Benchmark for Bi2Te7Cl8 (P-1)

### Volume
| source | value | notes |
|---|---|---|
| r2SCAN+rVV10 | 30.5 Å³/atom | calculated |
| experiment | 30.56 Å³/atom | diffraction |